Calculations on Ge2Sc2Te5 in P-3m1, trigonal with LDA yield a mean electron effective mass of 0.44 electron masses. With PET-OMAD-S+D3(BJ) (machine-learned potential), we obtain for Ga4TeSeS2 in P3m1, trigonal (-2% [1-100] uniaxial strain) a volume of 22.3 Å³ per atom. With LDA, we obtain for Zr2Ti2NbN5 in C2/m, monoclinic ((001)-plane biaxial strain: -3%) a computed band gap of 0.00 eV. Calculations on KLaHfTiO6 in Pmm2 (+2.4% biaxial strain in the (100) plane, other dimensions held) with PBEsol yield a mean in-plane stress, positive in tension of 7.093 GPa. With SCAN, we obtain for SrPbZrTiO6 in Pmm2, orthorhombic (-3% [001] uniaxial strain) (remark: doubtful) a mean electron effective mass of 0.84 electron masses. With HSE06, we obtain for CdZnSnO4 in Pmc21, orthorhombic (under an applied pressure of 4 GPa) a computed smallest direct gap of 2.297 eV. With r2SCAN, we obtain for Pb2SeTe in R-3m (+1% biaxial strain in the (0001) plane) a volume of 32.4 Å³ per atom. Calculations on In2CrF4 in I4/mmm, tetragonal with HSE06 yield a largest spin moment on one atom of 2.936 μB. Calculations on ordered FeGe0.5Si0.5 in P21, monoclinic with PBE yield a shortest distance from Fe to its first shell of neighbours of 2.299 Å and a longest distance from Fe to its first shell of neighbours of 2.846 Å. With PBEsol, we obtain for Ca3CdO4 in Cmmm, orthorhombic (remark: without LO-TO splitting) a highest zone-center phonon frequency of 468 cm⁻¹. With PBE, we obtain for Mn2ReCSn in P4/mmm, tetragonal (under biaxial strain of +1% in the (001) plane, other dimensions fixed) a net magnetic moment of 0.54 μB per atom. With MACE-MPA-0 (machine-learned potential), we obtain for In5AlN6 in Pmm2, orthorhombic a formation energy of -0.17 eV per atom. With PBE, we obtain for Ta2NbCrN4 in P3m1 (+3.6% biaxial strain in the (0001) plane) (remark: doubtful) a volume of 12.8 Å³ per atom. With PBEsol, we obtain for Ba2NbTiO6 in P4/mmm, tetragonal (applied [100]–[001] shear of +6.75%) (remark: without LO-TO splitting) a highest zone-center phonon frequency of 669 cm⁻¹. Calculations on MoTaN2 in P-6m2, hexagonal with WC yield a computed band gap of 0.00 eV. Measurements on HGaO2 (Pnma) find a volume of 8.22 Å³/atom (293 K, diffraction). With MACE-MPA-0 (machine-learned potential), we obtain for β-HGaO2 in Pmn21, orthorhombic a volume of 8.2 Å³ per atom. With revPBE, we obtain for AuGaH4 in Cmmm, orthorhombic a density of states within about 0.2 eV of the Fermi level of 0.008 states/eV per atom. Calculations on NaLiSe in P4/nmm, tetragonal with LDA (remark: without LO-TO splitting) yield a highest zone-center phonon frequency of 396 cm⁻¹. Calculations on Mg5Zn2O7 in C2/m, monoclinic with r2SCAN (remark: without LO-TO splitting) yield a highest zone-center phonon frequency of 591 cm⁻¹. With PBE, we obtain for BaGeO2S in P4/mmm a volume of 16.4 Å³ per atom. Calculations on Al4NPAs2 in R3m, rhombohedral with PET-OMAD-S (machine-learned potential) yield an elastic constant C44 of 34.25 GPa, a Poisson's ratio (Hill average) of 0.346, a Vickers hardness (empirical estimate) of 4.479 GPa, a longitudinal speed of sound in a polycrystal of 6.151 km/s, a transverse speed of sound in a polycrystal of 2.986 km/s and an elastic Debye temperature of 375.1 K. With PBEsol, we obtain for Sr2SnRuO6 in P4/mmm a density of states within about 0.2 eV of the Fermi level of 0.491 states/eV per atom, a spin polarisation near the Fermi level of -4.91 % and a largest spin moment on one atom of 0.296 μB. Calculations on La4Y2O9 in R3, rhombohedral ((0001)-plane biaxial strain: +0.5%) with PBEsol (remark: doubtful) yield a hole mass (harmonic mean over directions) of 2.547 m_e. In the lab, unstrained NaMnO2 (P-1) shows an ordered moment of 2.92 μB (for Mn, neutron powder diffraction). Calculations on NaMnO2 in P-1, triclinic (+1% axial strain along [001] at fixed cross-section) with r2SCAN yield a largest spin moment on one atom of 3.224 μB.